DFT results

chalcopyrite AlAgS2 in I-42d was studied in DFT (r2SCAN), where its computed widest gap near the Fermi level equals 2.504 eV and its computed gap between filled and empty levels equals 2.504 eV. As measured, AlAgS2 (I-42d) has a band gap of 3.13 eV (chalcopyrite).
The neutral P self-interstitial in AlGaIn2P4 in Pm (32-atom cell) was studied in DFT (PBEsol), where its computed widest gap near the Fermi level equals 0.585 eV and its computed gap between filled and empty levels equals 0.000 eV. Experimentally, undoped Al0.25Ga0.25In0.5P (alloy, F-43m) has a band gap of 2.25 eV (disordered alloy, at direct-indirect crossover composition).
Within hybrid DFT (HSE06), N substituting for O (site 2 of 3) in BaWO4 in P21/m (1 in 16) is found to have a computed widest gap near the Fermi level of 1.912 eV, a computed gap between filled and empty levels of 1.642 eV, a net spin moment of the cell of 1 μB and a largest spin moment on one atom of 0.522 μB.
Within hybrid DFT (HSE06), Al3Ga5P8 in Pmm2 is found to have a computed widest gap near the Fermi level of 2.163 eV and a computed gap between filled and empty levels of 2.163 eV.
A neutral S-site vacancy (site 6 of 6) in Zn7S6Te in R3m (42-atom cell) was studied in r2SCAN0, where its computed widest gap near the Fermi level equals 1.702 eV and its computed gap between filled and empty levels equals 1.702 eV.
Within mBEEF, Cd substituting for Ga in AgGaSe2 in P-4m2 (1 in 8) is found to have a computed widest gap near the Fermi level of 0.520 eV and a computed gap between filled and empty levels of 0.000 eV. In experiments on undoped AgGaSe2 (I-42d), the band gap is 1.83 eV.
Within hybrid DFT (HSE06), a substitutional Au impurity at the Cu site in Cu2BaO2 in I41/amd (1 in 12) is found to have a computed widest gap near the Fermi level of 2.575 eV and a computed gap between filled and empty levels of 2.575 eV.
Within hybrid DFT (HSE06), Zn substituting for Hg in Cu2HgSiSeTe3 in Cm (1 in 4) is found to have a computed widest gap near the Fermi level of 0.839 eV and a computed gap between filled and empty levels of 0.839 eV.
A substitutional Se impurity at the S site in Cd3O2S in Cc (1 in 6) was studied in r2SCAN+D3(BJ)-ATM, where its computed widest gap near the Fermi level equals 0.376 eV and its computed gap between filled and empty levels equals 0.376 eV.
A substitutional S impurity at the Cl site in LuH2O2Cl in Pnma (1 in 8) was studied in DD-RSH-CAM (remark: doubtful), where its computed widest gap near the Fermi level equals 3.503 eV.
Al6PAs3Sb2 in P3m1 was studied in SOGGA, where its computed widest gap near the Fermi level equals 0.377 eV and its computed gap between filled and empty levels equals 0.377 eV.
A substitutional Cu impurity at the Zn site in ZnAuCsTe2 in C2/m (1 in 6) was studied in DD-r2SCANH, where its computed widest gap near the Fermi level equals 1.668 eV, its net spin moment of the cell equals 1 μB and its largest spin moment on one atom equals 0.229 μB.
Within DFT-LDA, diamond cubic Si in Fd-3m is found to have a computed widest gap near the Fermi level of 0.480 eV and a computed gap between filled and empty levels of 0.480 eV. In experiments on it, the band gap is 1.1 eV (bulk).
Within hybrid DFT (HSE06), As substituting for Se in a sheet of Sn3S4Se2 (25% As) (remark: doubtful) is found to have a computed widest gap near the Fermi level of 0.925 eV.
Within DFT-LDA, Li5NBr2 in Immm is found to have a computed widest gap near the Fermi level of 2.075 eV and a computed gap between filled and empty levels of 2.075 eV.
Within rev-vdW-DF2, a neutral S interstitial in Cd6S5Se in R3 (24-atom cell) is found to have a computed widest gap near the Fermi level of 0.708 eV and a computed gap between filled and empty levels of 0.708 eV.
InLiRb2F6 in Fm-3m was studied in HISS, where its computed widest gap near the Fermi level equals 9.078 eV and its computed gap between filled and empty levels equals 9.078 eV.
NbCl2BrI in Immm was studied in HSE06+D3(BJ), where its computed widest gap near the Fermi level equals 1.964 eV and its computed gap between filled and empty levels equals 1.964 eV.
Within hybrid DFT (HSE06), a substitutional Ca impurity at the Na site in YNaP2O7 in P21 (1 in 4) is found to have a computed widest gap near the Fermi level of 6.826 eV and a computed gap between filled and empty levels of 0.000 eV.
Ruddlesden-Popper SnBa2O4 in I4/mmm was studied in mBEEF, where its computed widest gap near the Fermi level equals 3.457 eV and its computed gap between filled and empty levels equals 3.457 eV.
Within hybrid DFT (HSE06), Pd substituting for B in BN in F-43m (1 in 27) is found to have a computed widest gap near the Fermi level of 1.982 eV, a computed gap between filled and empty levels of 1.215 eV, a net spin moment of the cell of 2.999 μB and a largest spin moment on one atom of 1.363 μB. Measurements on undoped BN (cubic, F-43m) find a band gap of 6.4 eV.
Within hybrid DFT (HSE06), Al3GaAsSb3 in Amm2 is found to have a computed widest gap near the Fermi level of 0.523 eV and a computed gap between filled and empty levels of 0.523 eV.
N substituting for O (site 3 of 3) in Na3InP2O8 in C2/m (1 in 24) was studied in hybrid DFT (HSE06), where its computed widest gap near the Fermi level equals 2.803 eV, its computed gap between filled and empty levels equals 2.803 eV, its net spin moment of the cell equals 1 μB and its largest spin moment on one atom equals 0.571 μB.
Within DFT (PBEsol), a neutral N vacancy (site 2 of 7) in Ga6AlN7 in Cm (28-atom cell) is found to have a computed widest gap near the Fermi level of 2.039 eV and a computed gap between filled and empty levels of 0.000 eV.